Simulation summary

PuRhBi (space group Pnma) by r2SCAN+rVV10 → magnetic moment 0.00 μB per atom
tetragonal Ni15Mn4Sb (space group P4/mmm), (0 0 1) surface by r2SCAN meta-GGA → adsorption energy of H2O by r2SCAN -0.54 eV, adsorption energy of NH3 by r2SCAN -0.84 eV, adsorption energy of H2O less that of NH3 by r2SCAN 0.291 eV
Zr4NiP (space group I422) by r2SCAN meta-GGA → density 6.82 g/cm³, energy above competing phases 33 meV/atom, cohesive energy 5.88 eV/atom, states at Fermi level 1.03 per eV per atom
hexagonal Ir3ErB2 (space group P6/mmm) by r2SCAN meta-GGA → volume 13.2 Å³ per atom; vs observed: Ir3ErB2 (C2/m): volume = 13.11 Å³/atom (diffraction)